Simulation summary

ScGaP2 [P3m1] by PBEsol => density 3.233 g/cm³, mean distance to the nearest neighbour 2.423 Å, lattice constant a 3.950 Å, lattice constant c 13.43 Å, mean distance from the P site to its 4 nearest neighbours 2.455 Å
Cs2GeI6Sn [No. 83] by PET-OMAD-S (machine-learned potential) (remark: without LO-TO splitting) => top optical phonon 118 cm-1
Z-phase CrNNb, (001) plane strained biaxially by -1.5% by PBE => density of states within about 0.2 eV of the Fermi level 0.348 states/eV per atom, energy relative to the unstrained cell 11.47 meV/atom, mean in-plane stress, positive in tension -11.32 GPa
Hf2O7Sm2 pyrochlore by PET-OMat-S+D3(BJ) (machine-learned potential) => volume 13.4 Å³/atom
GaInTe2 [No. 23], at 4 GPa by MACE-MPA-0 (machine-learned potential) => volume 27.3 Å³/atom
In2Ga2SeTe3 [Fmm2], +3% biaxial strain in the (100) plane by r2SCAN => lattice constant a 6.995 Å, lattice constant b 12.11 Å, lattice constant c 11.98 Å, density 5.439 g/cm³, mean distance to the nearest neighbour 2.845 Å, shortest distance from In to its first shell of neighbours 2.602 Å
BaSrTi2O6 (BST50) [No. 8], [100]–[010] shear strain: +1.5% by r2SCAN => mean electron mass 0.71 m_e
TiAl2 [Cmmm], +2.4% uniaxial strain along [100], other dimensions held by PBE => mean distance to the nearest neighbour 2.753 Å, shortest distance from Ti to its first shell of neighbours 2.755 Å, longest distance from Ti to its first shell of neighbours 3.053 Å
LiGeTaO5 [C2/c], +1.2% uniaxial strain along [010] by PBEsol => lattice constant a 7.583 Å, lattice constant b 8.219 Å, lattice constant c 7.486 Å, density 5.566 g/cm³, mean distance to the nearest neighbour 1.833 Å, shortest distance from O to its first shell of neighbours 1.756 Å; vs measured: LiGeTaO5 (C2/c): a = 7.589, b = 8.13, c = 7.509 Å (diffraction structure determination, on the paper's own axes)
CuInO3 [No. 160], -2.4% uniaxial deformation along [0001] by PBEsol => calculated band gap 0.00 eV
B3N2P [No. 44], +1.6% uniaxial deformation along [100] by LDA => mean electron mass 0.30 m_e
AlLa2O6Y [No. 12] by r²SCAN+rVV10 => calculated smallest direct gap 4.688 eV
Mo3Se4Te4W [No. 187] by LDA => calculated band gap 0.00 eV
CdBeSeTe [Pmm2] by PBE => volume 25.9 Å³/atom
Ba2O6TiW [No. 123] by WC => density of states within about 0.2 eV of the Fermi level 0.279 states/eV per atom
Li2Cr3SeO8 [R-3m] by PET-OMat-S (machine-learned potential) => shear modulus (Hill average) 68.39 GPa, Young's modulus (Hill average) 171.7 GPa, elastic constant C11 199.2 GPa, elastic constant C12 69.82 GPa, elastic constant C13 65.20 GPa, elastic constant C33 260.1 GPa